Formula & Symmetry & experiment & Theory & Result \\
\hline
Ca-In compound CaIn & Pm-3m & - & r2SCAN meta-GGA & width of the photon-energy range with indefinite permittivity 0.00 eV; colour coordinate a* 10; b* 2; smallest principal value of ħω_p 6.38 eV; solar absorptivity of a planar surface 33 %; plasmonic figure of merit −ε′/ε″ at 555 nm 1.00 \\
ScCu4Sn & F-43m & - & r2SCAN meta-GGA & formation energy -0.21 eV atom⁻¹ \\
berndtite (tin disulfide) & P-3m1 & - & HSE06+D3 & net magnetic moment μ 0.00 μB/atom \\
LuTeI & Pmmn & - & HSE06+D3 & calculated band gap 1.81 eV \\
Cs2GeSbAs & C2/m & - & HSE06 hybrid DFT & calculated band gap 1.20 eV \\
manganese molybdenum nitride (MnMoN2) & R3m & - & r2SCAN meta-GGA & net magnetic moment μ 0.00 μB/atom \\
potassium nickel arsenide (K2Ni3As3) & P-6m2 & - & r2SCAN+rVV10 & largest principal plasma frequency 4.94 eV; maximum-to-median ratio of the three principal plasma frequencies 5.5 \\
Cr2Se2IBr & Pmmm & - & r2SCAN+rVV10 & electron band mass 0.14 mₑ \\
rubidium barium iridium hydride (RbBaIrH6) & P63mc & - & r2SCAN meta-GGA & calculated band gap 3.77 eV \\
sodium lithium beryllium fluoride (Na2LiBe2F7) & P-421m & volume = 11.63 Å³/atom (diffraction) & r2SCAN meta-GGA & mean atomic volume 11.3 A^3/atom \\
Nb2O2Cl3F & C2 & - & an independent-particle absorption spectrum (r2SCAN+rVV10, shifted to HSE06's gap) & Δn(589 nm) 0.656; index of refraction n for 589 nm light 2.35; calculated absorption onset offset E_onset − E_g 0.30 eV \\
ScTeCl & Pmmn & - & vdW-DF3-opt2 & net magnetic moment μ 0.00 μB/atom \\
Sc-Zr-Mo-Tc compound Sc2Zr2MoTc7 & R3m & - & anisotropic Eliashberg theory in r2SCAN & superconducting transition temperature from anisotropic Eliashberg theory with the r2SCAN functional 14.2 K \\
Ta-Ni compound Ta2Ni3 & P4/nmm & - & r2SCAN+rVV10 & maximum plasma frequency over all directions 4.42 eV; ħω_p,max − ħω_p,min 2.11 eV \\
cesium rhodium germanide (CsRhGe) & P4/nmm & - & r2SCAN meta-GGA & lowest principal value of ρ_e-ph at 300 K from the r2SCAN functional 49.55 uOhm cm; ratio of the largest to the smallest principal resistivity calculated with r2SCAN 8.82; Ziman resistivity ρ_e-ph at T = 77 K (r²SCAN) 14.18 uOhm cm; phonon-limited temperature coefficient of resistivity α (r2SCAN, 300 K) 0.347 % per K; Drude mean free time of electrons at 300 K from the r2SCAN functional 22.2 fs; r2SCAN plasma frequency 1.77 eV \\
lead copper scandium sulfide (PbCuScS3) & Cmcm & - & r2SCAN meta-GGA & ε_inf 10.22 \\
tetragonal tantalum oxyphosphate & - & - & r2SCAN, of the electrons alone, at long wavelengths & real part of the refractive index 1.928; linear birefringence 0.053 \\
rhombohedral sodium niobate & R3c & - & the Bethe-Salpeter equation (on r2SCAN's bands) & lowest singlet exciton binding energy from the Bethe–Salpeter equation 0.662 eV; energy spacing from the lowest singlet exciton (S_1) to the first nondark one 196 meV; E(S_1) − E(T_1) 155.0 meV \\
cesium thallium telluride (CsTlTe) & P3m1 & - & r2SCAN+rVV10 & net magnetic moment μ 0.00 μB/atom \\
wolframite InTaO4 & P2/c & - & r2SCAN meta-GGA & crystal density 8.23 g/cc; energy above the convex hull of competing phases -58 meV per atom; cohesive energy per atom 6.25 eV atom⁻¹ \\
matlockite-type bismuth oxyiodide & - & band gap = 1.8 eV (PbFCl type, approximate) & r2SCAN with spin-orbit coupling & E_g (r2SCAN+SOC) 1.52 eV \\
potassium scandium fluoride (KSc2F7) & Cmmm & - & r2SCAN meta-GGA & mean atomic volume 14.0 A^3/atom \\
CaPtGa2 & Cmcm & - & r2SCAN meta-GGA & mean atomic volume 19.0 A^3/atom \\
thorium bismuth antimonide (Th2BiSb) & P4/mmm & - & phonons alone in r2SCAN, at 300 K & r2SCAN electron mean free path at 300 K 5.5 nm \\